Relaxed structures from a DFT study of interstitial Al in Sc2O3 (Ia-3)

They can include metastable forms and reference structures, such as a clean host or a free molecule. Learned potentials proposed many of the starting structures, and made any amorphous part.

A periodic cell (AlO48Sc32, charge +3), relaxed in r2SCAN with forces of up to 0.19 eV/Å left:
81
Lattice="0 0 -9.8336 0 9.8336 0 9.8336 0 0" pbc="T T T"
Sc 0.017 0.036 -9.826
Sc 4.931 0.065 -9.829
Sc 7.402 2.144 -9.805
Sc 0.011 4.958 -9.806
Sc 2.484 7.759 -9.795
Sc 7.372 7.098 -9.625
O 6.289 3.655 -8.952
O 3.55 1.312 -8.927
O 1.401 6.244 -8.891
O 8.443 8.599 -8.832
O 0.919 3.574 -8.557
O 5.811 6.308 -8.591
O 4.023 8.483 -8.565
O 8.914 1.422 -8.539
O 3.628 4.02 -8.483
O 6.223 0.974 -8.446
O 8.552 5.899 -8.419
O 1.305 8.93 -8.442
Sc 4.91 2.483 -7.746
Sc 0.042 7.417 -7.715
Sc 2.82 0.029 -7.388
Sc 7.737 0.073 -7.36
Sc 2.1 4.931 -7.383
Sc 7.013 4.887 -7.413
Sc 4.877 7.372 -7.053
Sc 0.006 2.477 -7.025
O 6.199 8.893 -6.354
O 1.288 0.939 -6.291
O 8.527 3.987 -6.325
O 3.613 5.861 -6.328
O 3.999 1.386 -6.216
O 5.841 3.536 -6.234
O 0.896 6.307 -6.205
O 8.943 8.488 -6.181
O 6.309 6.19 -5.937
O 3.516 8.547 -5.881
O 8.465 1.3 -5.82
O 1.366 3.648 -5.845
Sc 7.384 7.692 -5.152
Sc 4.903 -0.001 -4.966
Sc 7.35 2.81 -4.966
Sc 2.435 7.033 -4.977
Sc 0.04 0.033 -4.903
Sc 2.464 2.117 -4.932
Sc 4.902 4.919 -4.946
Sc 9.817 4.896 -4.94
O 6.287 1.269 -4.036
O 3.518 3.632 -4.003
O 1.425 8.569 -3.966
O 8.196 6.266 -3.796
O 3.909 6.326 -3.673
O 3.638 0.914 -3.554
O 0.953 1.421 -3.618
O 8.867 3.522 -3.642
O 1.253 5.831 -3.557
O 6.044 8.224 -3.613
O 6.173 3.93 -3.537
O 8.51 8.726 -3.303
Sc 4.872 2.452 -2.833
Sc 0.216 7.389 -2.764
Sc 7.083 0.236 -2.479
Sc 7.667 4.726 -2.456
Sc 2.79 4.897 -2.494
Al 7.374 7.4 -2.463
Sc 2.126 0.059 -2.446
Sc 4.702 7.406 -2.175
Sc 0.045 2.507 -2.108
O 6.233 6.063 -1.636
O 8.581 1.027 -1.402
O 1.279 4.043 -1.382
O 3.665 8.961 -1.379
O 5.88 1.439 -1.295
O 3.967 3.539 -1.32
O 8.709 6.57 -1.331
O 1.009 8.464 -1.264
O 6.558 8.526 -1.143
O 3.494 6.222 -0.974
O 1.398 1.325 -0.936
O 8.464 3.686 -0.902
Sc 2.455 2.84 -0.007
Sc 4.882 4.925 -0.034

A periodic cell (AlO48Sc32, charge +3), relaxed in r2SCAN with forces of up to 0.14 eV/Å left:
81
Lattice="0 0 -9.8336 0 9.8336 0 9.8336 0 0" pbc="T T T"
O 6.317 3.626 -8.895
O 1.399 6.203 -8.874
O 8.387 8.48 -8.874
O 3.214 1.303 -8.795
Al 1.212 1.208 -8.629
O 9.125 1.275 -8.571
O 1.269 9.12 -8.563
O 1.043 3.211 -8.537
O 3.649 4.001 -8.494
O 5.869 6.311 -8.544
O 3.981 8.436 -8.518
O 6.203 0.964 -8.442
O 8.573 5.813 -8.43
Sc 4.909 2.484 -7.7
Sc 9.823 7.344 -7.715
Sc 2.139 4.905 -7.356
Sc 7.002 4.926 -7.374
Sc 7.735 9.822 -7.363
Sc 2.95 9.697 -7.231
Sc 4.961 7.34 -7.008
Sc 9.693 2.61 -6.888
O 1.301 1.046 -6.627
O 3.627 5.828 -6.323
O 6.229 8.896 -6.314
O 4.001 1.347 -6.191
O 5.83 3.517 -6.211
O 8.483 4.061 -6.241
O 0.946 6.316 -6.212
O 8.923 8.461 -6.213
O 8.435 1.319 -5.859
O 6.316 6.207 -5.85
O 1.346 3.647 -5.838
O 3.599 8.485 -5.78
Sc 9.81 -0.001 -4.91
Sc 2.483 2.14 -4.931
Sc 7.342 2.83 -4.879
Sc 4.928 4.926 -4.915
Sc 9.826 4.953 -4.881
Sc 2.468 7.001 -4.914
Sc 7.383 7.724 -4.92
Sc 4.959 9.827 -4.887
O 6.312 1.295 -3.97
O 3.518 3.628 -4.011
O 8.433 6.217 -3.961
O 1.411 8.572 -4.024
O 0.965 1.398 -3.636
O 8.898 3.526 -3.61
O 3.99 6.314 -3.631
O 5.879 8.433 -3.624
O 3.628 0.946 -3.522
O 6.209 3.989 -3.524
O 1.297 5.869 -3.529
O 8.565 8.926 -3.53
Sc 0.005 7.35 -2.86
Sc 4.929 2.466 -2.838
Sc 6.981 0.005 -2.489
Sc 7.726 4.921 -2.457
Sc 2.829 4.96 -2.499
Sc 2.123 9.825 -2.494
Sc 9.822 2.477 -2.105
Sc 4.921 7.382 -2.115
O 8.481 0.964 -1.452
O 4.059 3.598 -1.356
O 1.32 3.98 -1.403
O 6.217 5.879 -1.407
O 0.965 8.387 -1.359
O 3.626 8.922 -1.38
O 5.816 1.408 -1.266
O 8.929 6.309 -1.275
O 8.46 3.626 -0.918
O 3.526 6.229 -0.943
O 6.311 8.563 -0.913
O 1.275 1.266 -0.715
Sc 9.558 9.556 -0.281
Sc 2.607 2.95 -0.144
Sc 7.347 2.123 -0.015
Sc -0.001 4.927 -0.029
Sc 4.955 4.959 -0.013
Sc 7.353 6.979 -0.001
Sc 2.478 7.734 -0.017
Sc 4.928 9.808 -0.007
